Computed values

* Mg2ZnS3 (magnesium zinc sulfide) (Cmc21, orthorhombic): r2SCAN density 2.69 g/cm³, energy above competing phases 24 meV/atom, cohesive energy 3.71 eV/atom
* BBeSc2Se(20-23) slab (P-6m2, hexagonal): r2SCAN surface energy 1.5 J/m2
* AlAsSi (P3m1, trigonal), temperature: 300: Boltzmann equation in the hybrid HSE06 mean lattice thermal conductivity at 300 K by the Boltzmann equation in HSE06 63.05 W/(m K), lattice thermal conductivity in its worst direction at 300 K by the Boltzmann equation in HSE06 49.73 W/(m K), ratio of the best direction's lattice thermal conductivity to the worst's at 300 K by the Boltzmann equation in HSE06 1.40, mean width of the phonons, as a share of their frequency, at 300 K by the Boltzmann equation in HSE06 0.32 %, share of the lattice thermal conductivity that is tunnelling between modes at 300 K by the Boltzmann equation in HSE06 0.26 %
* K2LiVO4 (potassium lithium vanadium oxide) (Pbca, orthorhombic): r2SCAN net moment 0.0 μB/atom
* CdZnSb3As (P41): r2SCANh calculated least direct gap 1.24 eV, density 5.51 g/cm³, energy above competing phases 33 meV/atom
* Zn2CrTa2O8 (zinc chromium tantalum oxide) (P-1, triclinic): r2SCAN+U energy of formation -2.5 eV/atom
* BaNi2Ge (barium nickel germanide) (P63/mmc, hexagonal): r2SCAN shear modulus 29 GPa, Young's modulus 76 GPa
* BClS (P63mc, hexagonal): r2SCAN+rVV10 shear modulus 28 GPa, Young's modulus 69 GPa
* Hg3Tl4Pb (Im-3m): r2SCAN energy of formation 0.0 eV/atom
* TaCoNiB2 (tantalum cobalt nickel boride) (I-4m2, tetragonal): r2SCAN density 11.19 g/cm³, cohesive energy 6.47 eV/atom, states at Fermi level 0.382 per eV per atom
* ordered Hf0.5Ti0.5O2 (P21, monoclinic): r2SCAN bulk modulus 205 GPa; vs expt.: Hf0.5Ti0.5O2 (columbite-type (alpha-PbO2), disordered cations, Pbcn): bulk modulus 147 GPa (ceramic, 300 K, high-pressure x-ray diffraction)
* GeInSe3 (P-31m, trigonal): HSE06 calculated band gap 1.2 eV
* Ba4Ge12P4Pt3Si4 (P-43n, cubic): HSE06 calculated least direct gap 0.71 eV
* Ni3Ge (nickel germanide) (P63/mmc, hexagonal), (30-31)-oriented surface, without spin polarization: r2SCAN work function 4.8 eV
* Sc3MoN4 (scandium molybdenum nitride) (P2/c, monoclinic): r2SCAN net moment 0.0 μB/atom
* Cs-Au compound CsAu2 (Immm, orthorhombic), (1 1 4)-oriented surface: r2SCAN+rVV10 work function 2.9 eV
* Na5Li2Te2 (P4/nmm): r2SCAN width of the clear window above the lowest plasmon 1.73 eV, width of the hyperbolic range of photon energy 0.47 eV, chroma C* 52, lightness L* 48, redness a* 30, yellowness b* 43
* MgIr2O4 (Fd-3m), temperature: 300: r2SCAN lattice thermal conductivity along c at 300 K by the Boltzmann equation in r2SCAN 34.74 W/(m K), rise in the lattice thermal conductivity in r2SCAN at 300 K with one isotope of each element 0.9 %
* As8Cl8FGa8Ge2H9 (P3m1, trigonal): HSE06 calculated least direct gap 1.56 eV, calculated band gap with spin-orbit coupling 1.44 eV
* Hf6SSe2 (P-3m1, trigonal), without spin polarization: r2SCAN energy of formation -1.0 eV/atom
* La-Mg compound La3Mg (P4/mmm, tetragonal): PBEsol logarithmic mean energy of the phonons that couple 7.1 meV, London penetration depth without defects 68 nm, coherence length without defects 29 nm, spread of the superconducting gap over the Fermi surface 35 %, product of λ and the phonons' mean square energy 90 meV²
* MgTiIrO6 (magnesium titanium iridium oxide) (P42nm, tetragonal): r2SCAN+U shear modulus 80 GPa, Young's modulus 210 GPa
* BaBe3O4 (barium beryllium oxide) (P-62c, hexagonal), (10-11)-oriented surface: r2SCAN surface energy 1.2 J/m2
* Sc6Al2N (scandium aluminum nitride) (Fm-3m, cubic), (1 1 1)-oriented surface: r2SCAN work function 3.8 eV